DFT results

orthorhombic InSb (Pmmn)
functional: LDA
calculated band gap E_g: 0.00 eV
observed: InSb (ZnS type, F-43m): band gap 0.17 eV (298 K)

orthorhombic FeNiO2 (Imma)
functional: GGA-PBE
calculated band gap E_g: 0.00 eV

orthorhombic CsHgSbSe3 (Cmc21), biaxial ε_∥ = +1%, (100) plane
functional: PBE0@PBE
calculated band gap E_g: 2.22 eV
observed: unstrained CsHgSbSe3 (orthorhombic): band gap 1.65 eV

GaAlAs2 (P3m1)
functional: HSE
calculated band gap E_g: 1.58 eV

hexagonal BaVS3 (P63/mmc), strained +1.5% in shear between [0001] and [1-100]
functional: GGA-PBEsol
calculated band gap E_g: 0.00 eV

TiSF2 (P4/mmm), on the lattice of HfSF2
functional: WC
calculated band gap E_g: 0.20 eV

wurtzite HgTe, biaxial ε_∥ = -1.5%, (11-20) plane
functional: GGA-PBE
calculated band gap E_g: 0.00 eV
observed: unstrained HgTe (zincblende, F-43m): band gap 0.0 eV (298 K, zero-gap, direct)

AlBN2 (P3m1)
functional: HSE
calculated band gap E_g: 5.52 eV

monoclinic ordered SnGe1.5Si0.5N4 (C2/m), uniaxial strain ∥ [100]: +1.6%
functional: AM05
calculated band gap E_g: 0.91 eV

tetragonal PbSiGe2 (P-4m2)
functional: optB88-vdW
calculated band gap E_g: 0.00 eV

trigonal LaYAl2O6 (P-3m1)
functional: GGA-PBEsol
calculated band gap E_g: 3.45 eV

trigonal ordered W0.5Mo0.5Se0.75Te1.25 (P3m1), biaxial ε_∥ = -1.6%, (0001) plane
functional: LDA
calculated band gap E_g: 0.44 eV

trigonal ordered In0.25Ga0.75Se (P3m1), biaxial ε_∥ = -1%, (0001) plane
functional: PBEsol+D3
calculated band gap E_g: 0.75 eV

rhombohedral ordered Sn0.2Si0.8 (R3m), biaxial ε_∥ = +2.4%, (0001) plane
functional: r2SCAN+SOC
calculated band gap E_g: 0.25 eV

orthorhombic ordered Ga0.5Al0.5As0.5Sb0.5 (Pmm2)
functional: MS2
calculated band gap E_g: 0.45 eV

YAl3In2N6 (P3m1)
functional: GGA-PBE
calculated band gap E_g: 1.21 eV

CsBrF6 (R-3), -2.25% uniaxial strain along [0001], other dimensions held
functional: PBE0@PBE
calculated band gap E_g: 6.14 eV

YAlN2 (P3m1)
functional: GW (G₀W₀@PBE)
calculated band gap E_g: 2.71 eV

orthorhombic NiSb2 (Pnnm), +2.4% biaxial strain in (001), no Poisson relaxation
functional: GGA-PBEsol
calculated band gap E_g: 0.00 eV

trigonal In2NP (P3m1)
functional: optB88-vdW
calculated band gap E_g: 0.00 eV

HfCo5NiGe6 (Cmm2)
functional: GGA-PBEsol
calculated band gap E_g: 0.00 eV

rocksalt RbBr (Fm-3m)
functional: GGA-PBEsol
calculated band gap E_g: 4.22 eV
observed: optical gap 6.6 eV (lowest absorption peak)

Na2Li2OSe (R3m)
functional: HSE06@PBE
calculated band gap E_g: 2.59 eV

tetragonal ordered Hf0.25Ti0.25Zr0.5O2 (P-42m), uniaxial strain ∥ [001]: +3%
functional: GW (G₀W₀@PBE)
calculated band gap E_g: 4.92 eV